| Formula | Symmetry | Case | Method | Mean atomic volume [Å3/atom] | experimental value |
|---|---|---|---|---|---|
| Sr3Au2Sn3Pb | P1 | P1 order with 50% unlike pairs | PET-OMAD-S (machine-learned potential) | 28 | - |
| Cu2SiS3 | Imm2, #44 | - | PET-MAD-S 1.6 (machine-learned potential) | 17 | - |
| Ag2TiN2 | P-3m1, #164 | - | HISS | 12 | - |
| Sr2SnS3 | C2/c, #15 | - | HSE | 27 | - |
| SnMoS2Se2 | Pm, #6 | at a pressure of 8 GPa | r2SCAN+rVV10 | 20 | - |
| ZnIn3AsTe4 | P1, #1 | ordered, space group P1, 44% unlike pairs | r²SCAN | 33 | - |
| palladosilicide (Pd2Si) | - | -3% equibiaxial strain in (11-20) | r²SCAN | 14 | unstrained Pd2Si (P-62m): volume = 13.94 Å³/atom (diffraction) |
| MgYRh2Si2 | P-3m1 | - | LDA | 16 | - |
| TiCo7 | Fm-3m | -1.5% biaxial strain in the (001) plane | LDA | 10 | - |
| AuZn2Pd | P4/mmm, #123 | - | GGA-PBEsol | 15 | - |
| In3Ga4BSb8 | P3m1 | - | PET-MAD-S 1.6 (machine-learned potential) | 30 | - |
| KSnAs | P63mc | +2% biaxial strain in the (10-10) plane | LDA | 30 | unstrained KSnAs (P63mc): volume = 31.21 Å³/atom (diffraction) |
| ZrSn2Te6 | P-31c | - | r2SCAN+D3(BJ) | 32 | - |
| MgVPO6 | Cm | - | r²SCAN | 12 | - |
| V5Cr3 | P4/mmm, #123 | - | PET-OMat-S (machine-learned potential) | 13 | - |
| BaMg2P2O8 | P-3 | -1% biaxial strain in the (0001) plane | r²SCAN | 15 | - |
| TiTaCo5Pt | Pmm2, #25 | - | BLYP | 13 | - |
| Y5Cu4Ga | P4/mmm, #123 | -2.4% strain applied along the [001] axis | r²SCAN | 21 | - |
| SrGd2Sc2O7 | I4/mmm, #139 | - | PBE+U | 14 | - |
| Fe7Co2 | P-3m1, #164 | +0.5% equibiaxial strain in (0001) | PET-OMat-S (machine-learned potential) | 12 | - |
| Ba4SbAsBr2 | I-4m2, #119 | - | GGA-PBEsol | 39 | - |
| Sr3GeH2 | Cmcm, #63 | - | HSE | 26 | - |
| orthorhombic CaZrO3 | - | -0.8% strain applied along the [010] axis | PET-OMAD-S (machine-learned potential) | 13 | unstrained CaZrO3 (Pnma): volume = 12.87 Å³/atom (diffraction) |
| ZrTi3S8 | P2/m, #10 | - | r2SCAN+D3(BJ) | 21 | - |
| MgTaRuCu | P4_2/mmc, #131 | - | PET-OMAD-S (machine-learned potential) | 15 | - |
| La3AsS3 | P21/m | -0.8% uniaxial strain along [001] | MACE-MPA-0+D3(BJ) (machine-learned potential) | 28 | - |
| HgCd2S2Se | I4mm, #107 | - | GGA-PBEsol | 21 | - |
| Ti3Fe2Pd | P4/mmm, #123 | - | SG4 | 13 | - |
| La4RuAg3 | Pmm2, #25 | - | HSE | 28 | - |
| Hf2IrAl5 | C2/m, #12 | - | HSE | 17 | - |
| Mn3Cu2Mg3 | Immm, #71 | - | r²SCAN | 16 | - |
| Ti4AlGa | Cmmm, #65 | - | GGA-PBEsol | 16 | - |